[MEAM (force field)] Co7Ni in Pmm2, #25 (remark: without LO-TO splitting): ω_max(Γ) = 295 cm-1
[PBEsol+D3] ordered CdTe0.25Se0.75 in P-43m, #215 (remark: without LO-TO splitting): ω_max(Γ) = 199 cm-1
[GGA-PBEsol] wurtzite AsIn in P63mc, #186, +2.4% biaxial strain parallel to (11-20) (remark: without LO-TO splitting): ω_max(Γ) = 205 cm-1; vs expt.: AsIn (P63mc): highest zone-centre phonon 217.2 cm⁻¹ (nanostructure, 78 K, Raman scattering)
[GGA-PBE] AsBiCa4 in I4mm, #107, external pressure of 0.5 GPa (remark: without LO-TO splitting): ω_max(Γ) = 228 cm-1
[SevenNet-0+D3(BJ) (machine-learned potential)] AsMgNa in P4/nmm, #129, +1.2% biaxial strain parallel to (001) (remark: without LO-TO splitting): ω_max(Γ) = 285 cm-1
[GGA-PBE] Al2As2GaP in I-4m2, #119, +1% biaxial strain parallel to (001) (remark: without LO-TO splitting): ω_max(Γ) = 398 cm-1
[PET-OMat-S+D3(BJ) (machine-learned potential)] BaO6SnSrTi in Pmmm, #47 (remark: without LO-TO splitting): ω_max(Γ) = 751 cm-1
[GGA-PBE] CSi in P63/mmc, #194 (remark: without LO-TO splitting): ω_max(Γ) = 758 cm-1; vs expt.: CSi (3-layer polytype, F-43m): highest zone-centre phonon 795 cm⁻¹ (Raman)
[GGA-PBEsol] GaMgN4ScSn in Pm, #6, +1.2% biaxial strain parallel to (100) (remark: without LO-TO splitting): ω_max(Γ) = 673 cm-1
[GGA-PBE] BiS4SbSn, isolated sheet (remark: without LO-TO splitting): ω_max(Γ) = 258 cm-1
[r²SCAN] Br2Fe, isolated sheet, +2% equibiaxial in-plane strain (remark: without LO-TO splitting): ω_max(Γ) = 224 cm-1
[GGA-PBE] WO3 in P4/nmm (remark: without LO-TO splitting): ω_max(Γ) = 1011 cm-1
[GGA-PBEsol] InSe in I4/mcm, #140 (remark: without LO-TO splitting): ω_max(Γ) = 229 cm-1; vs expt.: InSe (γ (3R), R3m): highest zone-centre phonon 225 cm⁻¹ (single crystal, A1 nonpolar mode, Raman scattering)
[SevenNet-0 (machine-learned potential)] SiWO4 in Cmmm, on the lattice of SiGeO4 (remark: without LO-TO splitting): ω_max(Γ) = 1238 cm-1
[GFN1-xTB (tight binding)] ordered Al0.25Ga0.75P in P-43m, #215, +3% biaxial strain in (001), no Poisson relaxation (remark: without LO-TO splitting): ω_max(Γ) = 321 cm-1
[r²SCAN] TlGaS2, sheet, +2% biaxial strain in its plane (remark: without LO-TO splitting): ω_max(Γ) = 305 cm-1
[GGA-PBEsol] ordered Sc0.8In0.2N in R-3m, #166 (remark: without LO-TO splitting): ω_max(Γ) = 639 cm-1
[PET-OMat-S (machine-learned potential)] B4Co2FeNi in Pm, #6 (remark: without LO-TO splitting): ω_max(Γ) = 722 cm-1
[GGA-PBE] Au3O2Tl in P-3m1, #164 (remark: without LO-TO splitting): ω_max(Γ) = 545 cm-1
[PET-OMat-S (machine-learned potential)] Ge2SiTa in P3m1, #156 (remark: without LO-TO splitting): ω_max(Γ) = 353 cm-1
[GGA-PBEsol] BN2Sc in R3m, #160 (remark: without LO-TO splitting): ω_max(Γ) = 978 cm-1
[AM05] L10 FeNi in P4/mmm, #123, +1% biaxial strain parallel to (001) (remark: without LO-TO splitting): ω_max(Γ) = 307 cm-1
[GGA-PBE] ReTe2, isolated sheet (remark: without LO-TO splitting): ω_max(Γ) = 220 cm-1
[MACE-MPA-0 (machine-learned potential)] BaO6PbSrZr in F-43m, #216 (remark: without LO-TO splitting): ω_max(Γ) = 738 cm-1